First-principles data

At the TASK level, C$_{14}$H$_{12}$N$_2$O$_4$ (space group No. 2) (P = 3 GPa) (remark: doubtful) shows an effective mass of electrons of 5.02 m_0.
At the LDA level, Co2Ag3Ir3 (space group Amm2) shows a magnetization M of 0.32 μB/atom.
When unstrained SnO (P4/nmm) is measured, the smallest direct gap is 2.27 eV. According to LDA (VWN), tin(II) oxide (SnO) (space group No. 31) (under biaxial strain of -0.5% in the (100) plane) has a computed min. direct gap of 2.031 eV.
According to PBEsol, Zr3Pt4As4 (space group I-42m) has an elastic tensor component C$_{13}$ of 106.8 GPa, an elastic tensor component C$_{33}$ of 168.0 GPa, an elastic tensor component C$_{44}$ of 51.61 GPa, a ν$_{VRH}$ of 0.350, a polycrystalline longitudinal elastic wave velocity v$_l$ of 4.291 km/s and a transverse elastic wave velocity in the polycrystal of 2.061 km/s.
According to r2SCAN+D3(BJ), C6H8I4Hg2N2 (space group P-1) has a mass density of 4.330 g/cc, a mean NN distance of 1.559 Å, a lattice parameter a of 4.414 Å, a unit-cell edge length b of 8.431 Å, a c-axis lattice parameter of 10.95 Å and a mean first-shell distance at the I site of 2.786 Å.
According to BLYP, CuCo$_4$Zr (space group No. 216) (parallel spin configuration) has a density of states N(E) averaged over approximately E$_F$ ± 0.2 eV of 1.379 states/eV per atom, a spin polarisation in the vicinity of the Fermi level of -72.28 % and a largest local magnetic moment (spin contribution) of 1.254 μ_B.
At the LDA level, ZrFe$_2$Ge$_2$ (space group No. 139) shows a magnetization M of 0.44 μB/atom.
According to PET-OMat-S (machine-learned potential), InCoMn$_2$N (space group No. 123) (under biaxial strain of +1% in the (001) plane) has a strain energy of 1.173 meV atom⁻¹ and a mean biaxial stress (tension positive) of 1.443 GPa.
At the rVV10 level, PtNiO$_4$ (space group No. 164) (uniaxially strained by -3% along [0001]) shows a strain energy of 1.675 meV atom⁻¹ and an applied uniaxial stress (σ > 0 for tension) of -1.693 GPa.
At the rigid-ion Morse (force field) level, Al2Ti2O7 (space group C2/c) (+0.75% uniaxial strain along [001]) shows a strain energy of 0.321 meV atom⁻¹ and an applied uniaxial stress (σ > 0 for tension) of 1.186 GPa.
In experiments on InSb (F-43m) at ambient pressure, the density is 5.8 g/cm³. According to r2SCAN, B1 indium monoantimonide (P = 1 GPa) has a lattice parameter a of 6.055 Å, a mass density of 7.077 g/cc, a mean NN distance of 3.028 Å and a shortest In nearest-neighbor distance of 3.028 Å.
According to HSE06, PrMo2Si2C (space group P4/mmm) (-2.25% biaxial strain in the (001) plane) has a density of states N(E) averaged over approximately E$_F$ ± 0.2 eV of 0.318 states/eV per atom.
At the DD-r2SCANH level, Mg$_4$SSe$_2$Te (space group No. 42) shows a median energy of optical transitions of 7.700 eV.
According to r2SCAN-L, Ir$_6$CrHf (space group No. 123) (fixed HfCrPt$_6$ cell) has a magnetization M of 0.12 μB/atom.
According to rMS-RPBEl, Co$_3$Mn$_2$Ge (space group No. 164) has a density of states N(E) averaged over approximately E$_F$ ± 0.2 eV of 0.355 states/eV per atom, a spin polarisation in the vicinity of the Fermi level of 97.41 % and a largest local magnetic moment (spin contribution) of 3.079 μ_B.
According to SevenNet-l3i5 (machine-learned potential), SnGaKS$_4$ (space group No. 82) has an elastic tensor component C$_{44}$ of 8.42 GPa, a ν$_{VRH}$ of 0.301, a polycrystalline longitudinal elastic wave velocity v$_l$ of 3.214 km/s, a transverse elastic wave velocity in the polycrystal of 1.715 km/s and a θ$_D$ from elastic constants of 183.7 K.
According to MACE-MPA-0 (machine-learned potential), CoReTi$_4$ (space group No. 65) has an average volume per atom of 15.1 A^3/atom.
According to HSE06, Pt$_4$ZrHfSc$_2$La$_2$ (space group No. 21) has a density of states N(E) averaged over approximately E$_F$ ± 0.2 eV of 0.634 states/eV per atom.
According to HSE06, YKCs$_2$Br$_6$ (space group No. 225) (under biaxial strain of +2.4% in the (001) plane) has an effective mass of electrons of 0.38 m_0.
At the r2SCAN level, Fe$_2$LaGe (space group No. 194) shows a magnetization M of 1.10 μB/atom.
At the AM05 level, 2H-copper aluminum dioxide (ε$_{biax}$ = +1.5% in the (10-10) plane, all other strains zero) shows a strain energy of 6.791 meV atom⁻¹ and a mean biaxial stress (tension positive) of 6.987 GPa.
According to LDA, NiMoNb$_2$Ti$_2$ (space group No. 99) (remark: doubtful: it includes the strain energy of another functional's geometry) has a ΔE$_f$ of -0.11 eV atom⁻¹.
According to PET-OMat-S (machine-learned potential), ZrFeF$_6$ (space group No. 123) (P4/mmm-type order, 67% pairs of dissimilar atoms) has a ΔE relative to the Fm-3m configuration of 48.52 meV atom⁻¹.
In the lab, Sb2S3 (Pnma) at ambient pressure shows a volume of 24.36 Å³/atom (diffraction). According to HSE06, diantimony trisulfide (Sb$_2$S$_3$) (space group No. 167) (P = 1 GPa) has an average volume per atom of 27.2 A^3/atom.